Calculated properties

Hg3CdSe4 [Pmn21] by r2SCAN+rVV10 (remark: may be too low, without LO-TO splitting) -> maximum phonon frequency 192 cm^-1
K1 Na1 O7 S2 [P-1] by r2SCAN -> maximum phonon frequency 1354 cm^-1, highest LO phonon frequency at Γ 1354 cm^-1, mean vibrational frequency 471 cm^-1, Debye temperature from the mean phonon frequency 904 K, widest gap in the phonon density of states 222 cm^-1, zero-point vibrational energy (ZPVE) 87.6 meV/atom
beta-InSe [P63/mmc] by r2SCAN+rVV10 -> maximum phonon frequency 229 cm^-1, mean vibrational frequency 131 cm^-1, Debye temperature from the mean phonon frequency 252 K, widest gap in the phonon density of states 38 cm^-1, zero-point vibrational energy (ZPVE) 24.4 meV/atom, specific heat cv at 298 K 0.247 J g⁻¹ K⁻¹ [experiment: InSe (hexagonal): Debye temperature 190 K]
Mg1 Mn3 Te4 [P-4m2] by r2SCAN+rVV10 -> maximum phonon frequency 297 cm^-1, highest LO phonon frequency at Γ 294 cm^-1, mean vibrational frequency 136 cm^-1, Debye temperature from the mean phonon frequency 260 K, widest gap in the phonon density of states 54 cm^-1, zero-point vibrational energy (ZPVE) 25.2 meV/atom
YMgScS4 [Imma] by r2SCAN -> maximum phonon frequency 396 cm^-1, highest LO phonon frequency at Γ 396 cm^-1, mean vibrational frequency 218 cm^-1, Debye temperature from the mean phonon frequency 419 K, widest gap in the phonon density of states 0 cm^-1, zero-point vibrational energy (ZPVE) 40.6 meV/atom
Al1 Cu2 Ga1 O4 [P-3m1] by r2SCAN -> maximum phonon frequency 849 cm^-1, highest LO phonon frequency at Γ 849 cm^-1, mean vibrational frequency 383 cm^-1, Debye temperature from the mean phonon frequency 735 K, widest gap in the phonon density of states 0 cm^-1, zero-point vibrational energy (ZPVE) 71.2 meV/atom
L12 Ni3Sn [Pm-3m] by r2SCAN -> maximum phonon frequency 276 cm^-1, mean vibrational frequency 177 cm^-1, Debye temperature from the mean phonon frequency 340 K, widest gap in the phonon density of states 0 cm^-1, zero-point vibrational energy (ZPVE) 32.9 meV/atom, specific heat cv at 298 K 0.317 J g⁻¹ K⁻¹
YCu3V4O12 [C2/m] by r2SCAN+U (remark: may be too low, without LO-TO splitting) -> maximum phonon frequency 666 cm^-1
NiInTeO6 [P42nm] by r2SCAN+U (remark: may be too low, without LO-TO splitting) -> maximum phonon frequency 747 cm^-1
Li2 O3 Ta1 [Fddd] by r2SCAN -> maximum phonon frequency 737 cm^-1, highest LO phonon frequency at Γ 737 cm^-1, mean vibrational frequency 359 cm^-1, Debye temperature from the mean phonon frequency 688 K, widest gap in the phonon density of states 0 cm^-1, zero-point vibrational energy (ZPVE) 66.7 meV/atom
Ba3 Bi2 N2 Sr3 [P63/mmc] by r2SCAN+rVV10 -> maximum phonon frequency 409 cm^-1, mean vibrational frequency 131 cm^-1, Debye temperature from the mean phonon frequency 251 K, widest gap in the phonon density of states 43 cm^-1, zero-point vibrational energy (ZPVE) 24.3 meV/atom, specific heat cv at 298 K 0.212 J g⁻¹ K⁻¹
MnGeO [Imm2] by r2SCAN -> maximum phonon frequency 509 cm^-1, mean vibrational frequency 210 cm^-1, Debye temperature from the mean phonon frequency 402 K, widest gap in the phonon density of states 0 cm^-1, zero-point vibrational energy (ZPVE) 39.0 meV/atom, specific heat cv at 298 K 0.470 J g⁻¹ K⁻¹
Ba2 Li3 N4 Ta1 [C2/c] by r2SCAN -> maximum phonon frequency 843 cm^-1, highest LO phonon frequency at Γ 839 cm^-1, mean vibrational frequency 321 cm^-1, Debye temperature from the mean phonon frequency 616 K, widest gap in the phonon density of states 100 cm^-1, zero-point vibrational energy (ZPVE) 59.7 meV/atom
mullite-type Al5O6(BO3) by r2SCAN -> maximum phonon frequency 1440 cm^-1, highest LO phonon frequency at Γ 1440 cm^-1, mean vibrational frequency 538 cm^-1, Debye temperature from the mean phonon frequency 1032 K, widest gap in the phonon density of states 248 cm^-1, zero-point vibrational energy (ZPVE) 100.1 meV/atom
Ag1 Cu1 O4 Pt1 [C2/m] by r2SCAN (remark: may be too low, without LO-TO splitting) -> maximum phonon frequency 632 cm^-1
Al1 Na1 Te2 [I4/mcm] by r2SCAN+rVV10 -> maximum phonon frequency 369 cm^-1, mean vibrational frequency 140 cm^-1, Debye temperature from the mean phonon frequency 268 K, widest gap in the phonon density of states 95 cm^-1, zero-point vibrational energy (ZPVE) 26.0 meV/atom, specific heat cv at 298 K 0.310 J g⁻¹ K⁻¹
O7 Pt2 Sc2 [Fd-3m] by r2SCAN -> maximum phonon frequency 760 cm^-1, mean vibrational frequency 400 cm^-1, Debye temperature from the mean phonon frequency 767 K, widest gap in the phonon density of states 47 cm^-1, zero-point vibrational energy (ZPVE) 74.3 meV/atom, specific heat cv at 298 K 0.336 J g⁻¹ K⁻¹
Cl2 Cs1 Cu2 I1 [P21/m] by r2SCAN+rVV10 -> maximum phonon frequency 246 cm^-1, highest LO phonon frequency at Γ 245 cm^-1, mean vibrational frequency 109 cm^-1, Debye temperature from the mean phonon frequency 208 K, widest gap in the phonon density of states 15 cm^-1, zero-point vibrational energy (ZPVE) 20.2 meV/atom
Ba4 In6 O13 [Iba2] by r2SCAN -> maximum phonon frequency 731 cm^-1, highest LO phonon frequency at Γ 731 cm^-1, mean vibrational frequency 265 cm^-1, Debye temperature from the mean phonon frequency 509 K, widest gap in the phonon density of states 0 cm^-1, zero-point vibrational energy (ZPVE) 49.4 meV/atom
Br1 C1 Gd2 [P63/mmc] by r2SCAN -> maximum phonon frequency 421 cm^-1, mean vibrational frequency 179 cm^-1, Debye temperature from the mean phonon frequency 343 K, widest gap in the phonon density of states 159 cm^-1, zero-point vibrational energy (ZPVE) 33.3 meV/atom, specific heat cv at 298 K 0.226 J g⁻¹ K⁻¹
O6 P1 Sr1 V1 [P21/c] by r2SCAN -> maximum phonon frequency 1168 cm^-1, highest LO phonon frequency at Γ 1168 cm^-1, mean vibrational frequency 452 cm^-1, Debye temperature from the mean phonon frequency 868 K, widest gap in the phonon density of states 156 cm^-1, zero-point vibrational energy (ZPVE) 84.1 meV/atom
Mn2 Sb2 Sr1 [P-3m1] by r2SCAN+rVV10 -> maximum phonon frequency 222 cm^-1, highest LO phonon frequency at Γ 222 cm^-1, mean vibrational frequency 127 cm^-1, Debye temperature from the mean phonon frequency 244 K, widest gap in the phonon density of states 0 cm^-1, zero-point vibrational energy (ZPVE) 23.7 meV/atom [experiment: Debye temperature 242 K (neglecting any spin-wave contribution, from the low-temperature heat capacity, on a single crystal)]
Co1 Cu2 O2 Se2 Sr2 [I4/mmm] by r2SCAN -> maximum phonon frequency 590 cm^-1, highest LO phonon frequency at Γ 517 cm^-1, mean vibrational frequency 177 cm^-1, Debye temperature from the mean phonon frequency 340 K, widest gap in the phonon density of states 0 cm^-1, zero-point vibrational energy (ZPVE) 32.9 meV/atom
NaErCl4 [P2/c] by r2SCAN+rVV10 -> maximum phonon frequency 315 cm^-1, highest LO phonon frequency at Γ 315 cm^-1, mean vibrational frequency 151 cm^-1, Debye temperature from the mean phonon frequency 289 K, widest gap in the phonon density of states 16 cm^-1, zero-point vibrational energy (ZPVE) 28.1 meV/atom
Ba2 La2 Se5 [Cmce] by r2SCAN+rVV10 -> maximum phonon frequency 212 cm^-1, highest LO phonon frequency at Γ 212 cm^-1, mean vibrational frequency 111 cm^-1, Debye temperature from the mean phonon frequency 213 K, widest gap in the phonon density of states 0 cm^-1, zero-point vibrational energy (ZPVE) 20.7 meV/atom
Nb2 O8 Ti1 Zn1 [P2] by r2SCAN -> maximum phonon frequency 861 cm^-1, highest LO phonon frequency at Γ 851 cm^-1, mean vibrational frequency 370 cm^-1, Debye temperature from the mean phonon frequency 710 K, widest gap in the phonon density of states 0 cm^-1, zero-point vibrational energy (ZPVE) 68.8 meV/atom
Al1 O5 Sc1 Sr2 [Ima2] by r2SCAN -> maximum phonon frequency 876 cm^-1, highest LO phonon frequency at Γ 874 cm^-1, mean vibrational frequency 340 cm^-1, Debye temperature from the mean phonon frequency 653 K, widest gap in the phonon density of states 0 cm^-1, zero-point vibrational energy (ZPVE) 63.3 meV/atom
C2 O6 Y1 [I-42d] by r2SCAN (remark: has imaginary modes; may be too low, without LO-TO splitting) -> maximum phonon frequency 1428 cm^-1
potassium ditelluride (K2Te2) [P-62m] by r2SCAN+rVV10 -> maximum phonon frequency 184 cm^-1, mean vibrational frequency 90 cm^-1, Debye temperature from the mean phonon frequency 172 K, widest gap in the phonon density of states 21 cm^-1, zero-point vibrational energy (ZPVE) 16.7 meV/atom, specific heat cv at 298 K 0.294 J g⁻¹ K⁻¹
ilmenite-type calcium tin oxide by r2SCAN -> maximum phonon frequency 650 cm^-1, highest LO phonon frequency at Γ 650 cm^-1, mean vibrational frequency 346 cm^-1, Debye temperature from the mean phonon frequency 664 K, widest gap in the phonon density of states 38 cm^-1, zero-point vibrational energy (ZPVE) 64.4 meV/atom
Cl2 Hg2 O2 Sr1 [P21/c] by r2SCAN -> maximum phonon frequency 578 cm^-1, highest LO phonon frequency at Γ 578 cm^-1, mean vibrational frequency 196 cm^-1, Debye temperature from the mean phonon frequency 376 K, widest gap in the phonon density of states 100 cm^-1, zero-point vibrational energy (ZPVE) 36.5 meV/atom
ErCo(CN)6 [P63/mmc] by r2SCAN -> maximum phonon frequency 2267 cm^-1, mean vibrational frequency 592 cm^-1, Debye temperature from the mean phonon frequency 1135 K, widest gap in the phonon density of states 1604 cm^-1, zero-point vibrational energy (ZPVE) 110.0 meV/atom, specific heat cv at 298 K 0.623 J g⁻¹ K⁻¹